Calculated properties

Y3C2 in C2/m; DFT-r2SCAN (remark: the magnetic order is undecided); largest atomic moment 0.07 μB; magnetisation 0.11 T; size of the spin polarisation at Fermi level 67 %
Mn2FeRh4Sn in Pmmn; DFT-r2SCAN; largest atomic moment 4.00 μB; magnetisation 1.40 T; size of the spin polarisation at Fermi level 100 %; lead of parallel spins over the best other order 59 meV per magnetic atom
FeNi2 in I4/mmm; DFT-r2SCAN; largest atomic moment 2.97 μB; magnetisation 1.50 T; size of the spin polarisation at Fermi level 55 %; lead of parallel spins over the best other order 51 meV per magnetic atom [measured: FeNi2 (alloy, Fm-3m): saturation moment per atom 1.444 μB (2 K, SQUID)]
Ta4FeSi3 in I4/mcm; DFT-r2SCAN; largest atomic moment 2.39 μB; magnetisation 0.00 T; size of the spin polarisation at Fermi level 0.00 %; lead of parallel spins over the best other order -7 meV per magnetic atom